DFT results

HSE06+D3(BJ) gives a neutral F self-interstitial (Fᵢ) in BiSF in No. 62 (simulation box of 24 atoms) (remark: doubtful) a calculated width of the largest electronic gap close to EF of 1.402 eV.
DFT (PBEsol) predicts that a neutral missing S atom (V_{S}) in Cs₂Pt₃S₄ in No. 69 (simulation box of 36 atoms) has a calculated width of the largest electronic gap close to EF of 1.313 eV and a calculated HOMO-LUMO gap of 1.313 eV.
DFT (r2SCAN) gives a Hf dopant on an Y site (Hf_{Y}) in orthorhombic perovskite YGaO₃ (25% Hf doping) a calculated width of the largest electronic gap close to EF of 4.187 eV and a calculated HOMO-LUMO gap of 0.000 eV.
hybrid DFT (HSE06) gives Sr2ScO3Cl in P4/nmm a calculated width of the largest electronic gap close to EF of 5.468 eV and a calculated HOMO-LUMO gap of 5.468 eV.
HISS gives a Nb dopant on a Sn site (Nb_{Sn}) in Mg₃CdSn₂O₈ in No. 12 (sublattice concentration 1/4) (remark: doubtful) a calculated width of the largest electronic gap close to EF of 2.066 eV.
hybrid DFT (HSE06) gives a neutral Mg-on-Na antisite (Mg_{Na}) in kononovite (NaMgSO₄F) (simulation box of 32 atoms) a calculated width of the largest electronic gap close to EF of 6.957 eV and a calculated HOMO-LUMO gap of 0.000 eV.
PBEsol+D3(BJ) predicts that Sn₃GeSi₂N₈ in No. 160 has a calculated width of the largest electronic gap close to EF of 1.112 eV and a calculated HOMO-LUMO gap of 1.112 eV.
hybrid DFT (HSE06) predicts that a Hg dopant on an In site (Hg_{In}) in diindium tritelluride in No. 109 (sublattice concentration 1/12) has a calculated width of the largest electronic gap close to EF of 1.719 eV and a calculated HOMO-LUMO gap of 0.000 eV. Experiment gives undoped In2Te3 (α, F-43m) a band gap of 1.1 eV (298 K).
r2SCAN-L predicts that Ni2GeO4 in Fd-3m has a calculated width of the largest electronic gap close to EF of 1.535 eV and a calculated HOMO-LUMO gap of 1.535 eV.
DFT (r2SCAN) predicts that SnGeO4 in C2/m has a calculated width of the largest electronic gap close to EF of 2.930 eV and a calculated HOMO-LUMO gap of 2.930 eV.
DSH gives a Ga dopant on a vanadium site (Ga_{V}) in strontium orthovanadate in No. 166 (sublattice concentration 1/4) a calculated width of the largest electronic gap close to EF of 2.852 eV, a calculated HOMO-LUMO gap of 0.000 eV, a total magnetization of the cell of 2 Bohr magnetons and a maximum site-projected spin moment of 0.549 Bohr magnetons. As measured, undoped Sr3V2O8 (R-3m) has a band gap of 3.45 eV (powder, 295 K, UV-visible diffuse reflectance).
HISS gives a Ca dopant on a La site (Ca_{La}) in La₂ZrO₅ in No. 63 (sublattice concentration 1/8) (remark: doubtful) a calculated width of the largest electronic gap close to EF of 3.151 eV.
PBE0 predicts that a neutral missing Te atom (V_{Te}) (site 2 of 2) in MgGa₂Se₂Te₂ in No. 1 (simulation box of 35 atoms) has a calculated width of the largest electronic gap close to EF of 2.806 eV and a calculated HOMO-LUMO gap of 2.806 eV.
hybrid DFT (HSE06) gives a Bi dopant on a Sn site (Bi_{Sn}) in La₂SnO₅ in No. 55 (sublattice concentration 1/4) (remark: doubtful: a hybrid seldom loses a moment, so this one has probably kept a false state from its start) a calculated width of the largest electronic gap close to EF of 2.444 eV, a calculated HOMO-LUMO gap of 0.000 eV, a total magnetization of the cell of 0.000 Bohr magnetons and a maximum site-projected spin moment of 0.000 Bohr magnetons.
DFT (r2SCAN) gives a neutral missing Se atom (V_{Se}) (4-fold site) in Ca₂SnSe₄ in No. 65 (simulation box of 28 atoms) a calculated width of the largest electronic gap close to EF of 0.650 eV and a calculated HOMO-LUMO gap of 0.535 eV.
r2SCANh predicts that a Br dopant on a Se site (Br_{Se}) (site 1 of 2) in Li₂BaSiSSe₃ in No. 8 (sublattice concentration 1/12) has a calculated width of the largest electronic gap close to EF of 1.571 eV, a calculated HOMO-LUMO gap of 1.381 eV, a total magnetization of the cell of 1 Bohr magnetons and a maximum site-projected spin moment of 0.276 Bohr magnetons.
DFT (r2SCAN) predicts that a Bi dopant on a Sb site (Bi_{Sb}) (site 2 of 3) in In₂Al₂PSb₃ in No. 1 (sublattice concentration 1/12) has a calculated width of the largest electronic gap close to EF of 0.496 eV and a calculated HOMO-LUMO gap of 0.496 eV.
hybrid DFT (HSE06) predicts that a Sb dopant on a Ge site (Sb_{Ge}) in GeSi₂ in No. 194 (sublattice concentration 1/12) has a calculated width of the largest electronic gap close to EF of 0.614 eV and a calculated HOMO-LUMO gap of 0.000 eV.
hybrid DFT (HSE06) predicts that BeZn6S4Te3 in Cm has a calculated width of the largest electronic gap close to EF of 2.001 eV and a calculated HOMO-LUMO gap of 2.001 eV.
hybrid DFT (HSE06) gives RuAsSe in P21/c a calculated width of the largest electronic gap close to EF of 1.323 eV and a calculated HOMO-LUMO gap of 1.323 eV.
hybrid DFT (HSE06) gives a S dopant on an I site (S_{I}) in Sr₂ZnO₂I₂ in No. 12 (sublattice concentration 1/12) a calculated width of the largest electronic gap close to EF of 2.957 eV, a calculated HOMO-LUMO gap of 1.284 eV, a total magnetization of the cell of 1 Bohr magnetons and a maximum site-projected spin moment of 0.617 Bohr magnetons.
hybrid DFT (HSE06) predicts that InCuFe₂Se₄ in No. 121 has a calculated width of the largest electronic gap close to EF of 1.805 eV, a calculated HOMO-LUMO gap of 1.805 eV and a maximum site-projected spin moment of 3.563 Bohr magnetons.
HISS gives a Cl dopant on an O site (Cl_{O}) (site 1 of 2) in Mg₂FeTaO₆ in No. 146 (2.38% Cl doping) (remark: not the ground state; doubtful) a calculated width of the largest electronic gap close to EF of 1.673 eV and a calculated HOMO-LUMO gap of 1.673 eV.
hybrid DFT (HSE06) gives a neutral manganese antisite on the yttrium site in Y<sub>2</sub>MnNiO<sub>6</sub> in C2/m, monoclinic (40-atom cell) a calculated width of the largest electronic gap close to EF of 2.596 eV, a calculated HOMO-LUMO gap of 2.596 eV, a total magnetization of the cell of 24 Bohr magnetons and a maximum site-projected spin moment of 3.529 Bohr magnetons. Measurements on undoped Y2MnNiO6 (monoclinic B-site ordered double perovskite, P21/c) find a band gap of 1.68 eV (ceramic, UV-visible absorption).